First-principles data

- NbRu6Ta [P4/mmm, no. 123]: r2SCAN mass density 12.60 g cm⁻³, average nearest-neighbor distance ⟨dNN⟩ 2.733 Å, average distance from Nb to its 12 nearest neighbors 2.740 Å, average distance from Ta to its 12 nearest neighbors 2.735 Å
- IrTa [Pmma, no. 51]: r2SCAN mass density 19.46 g cm⁻³, average nearest-neighbor distance ⟨dNN⟩ 2.769 Å, a 13.81 Å, b-axis length 2.866 Å, c-axis lattice parameter 4.829 Å, average distance from Ta to its 12 nearest neighbors 2.828 Å [expt.: a = 13.661, b = 2.83, c = 4.803 Å (diffraction, on the paper's own axes)]